First-principles data

Mg₃TaRh₄(010) (#47), top layer MgTaRh₂, then Mg₂Rh₂; DFT-r2SCAN; work function Φ 4.5 eV
Ba2Cd2Sb3 (C2/m), (001) surface, ending in Ba over Sb; r2SCAN+rVV10; work function Φ 3.5 eV
La3AsO3 (C2/m), (10-2) surface, ending in LaO3 over La; DFT-r2SCAN; work function Φ 2.5 eV
Sr₆Pd₂Au(0001) (#162), top layer Au, then 3 Sr; DFT-r2SCAN; work function Φ 3.2 eV
A15 trivanadium silicide(110) (#223), top layer V, then V and V; DFT-r2SCAN; work function Φ 3.8 eV [expt.: V3Si (A15 (beta-tungsten structure), Pm-3n): work function = 4.4 eV ((001) face, previous measurement quoted)]
ZrAuGa (P-6m2), (10-11) surface, ending in half a plane of Au over Ga; DFT-r2SCAN; work function Φ 4.0 eV
Ge₂Sb₂S₅(01-13) (#164), top layer S, then S; r2SCAN+rVV10; work function Φ 5.6 eV
TbFe4P12 (Im-3), (211) surface, ending in P over Fe (out of Fe2P2), P, P and P; DFT-r2SCAN; work function Φ 4.7 eV
L12 hafnium trialuminide(110) (#221), top layer HfAl, then 2 Al; DFT-r2SCAN; work function Φ 4.1 eV
CaSi₃(101) (#139), top layer Ca, then 2 Si; DFT-r2SCAN; work function Φ 3.2 eV
BiPd2O4 (P-1), (100) surface, ending in O over O and 3 Pd; DFT-r2SCAN; work function Φ 5.8 eV
LaIr₂Si(001) (#63), top layer LaIr₂Si, then LaIr₂Si; DFT-r2SCAN; work function Φ 3.8 eV
Ba₆Sn₂NF(110) (#225), top layer 2 Ba, then Ba₂Sn₂NF; r2SCAN+rVV10; work function Φ 2.0 eV
Ag2CuAsSe4 (I-4), (110) surface, ending in Se over AgCu; r2SCAN+rVV10; work function Φ 5.7 eV
Ta₃Ni₂Si(110) (#227), top layer Ta₂Ni₂Si, then Ni; DFT-r2SCAN; work function Φ 4.3 eV
BaAl₄(001) (#139), top layer Ba, then Al; DFT-r2SCAN; work function Φ 1.9 eV
W7Mo (Im-3m), (211) surface, ending in W3Mo over 4 W; DFT-r2SCAN; work function Φ 4.2 eV
B2 RuGa(100) (#221), top layer Ga, then Ru; DFT-r2SCAN; work function Φ 3.3 eV
C15 LaRh₂(111), top layer La, then 3 Rh; DFT-r2SCAN; work function Φ 2.0 eV
Ti₄GeSi₃(001) (#11), top layer a half-occupied layer of Ge, then Si; DFT-r2SCAN; work function Φ 4.8 eV
Ge₂Te₃(10-11) (#162), top layer Te, then Ge; r2SCAN+rVV10; work function Φ 4.7 eV
SrBi₃(100) (#221), top layer 2 Bi, then SrBi; r2SCAN+rVV10; work function Φ 4.5 eV
delta′-NbN (P63/mmc), (10-11) surface, ending in half a plane of N over Nb; DFT-r2SCAN; work function Φ 3.7 eV [expt.: NbN (phase not stated): work function = 3.92 eV]
Ca₄In₂N(001) (#141), top layer Ca, then In; DFT-r2SCAN; work function Φ 3.0 eV
CaV₄O₈(001) (#8), top layer O, then V, O, O and Ca; DFT-r2SCAN; work function Φ 4.7 eV
Y₃InO(100) (#221), top layer Y₂O, then YIn; DFT-r2SCAN; work function Φ 3.0 eV
Rh₃Si₄(100) (#62), top layer Rh, then Si; DFT-r2SCAN; work function Φ 4.8 eV
NdFe4Al8 (I4/mmm), (110) surface, ending in NdFe2 over 2 Al; DFT-r2SCAN; work function Φ 3.2 eV
LaIrO3 (Pnma), (001) surface, ending in 2 O over O; DFT-r2SCAN; work function Φ 4.6 eV
Ni₃Pt(102) (#123), top layer Ni₃Pt, then Ni₃Pt; DFT-r2SCAN; work function Φ 4.9 eV
Pr₉Ga₄(110) (#87), top layer a half-occupied layer of Ga, then Pr; DFT-r2SCAN; work function Φ 3.1 eV
L12 Pd₃Sn(100) (#221), top layer PdSn, then 2 Pd; DFT-r2SCAN; work function Φ 4.2 eV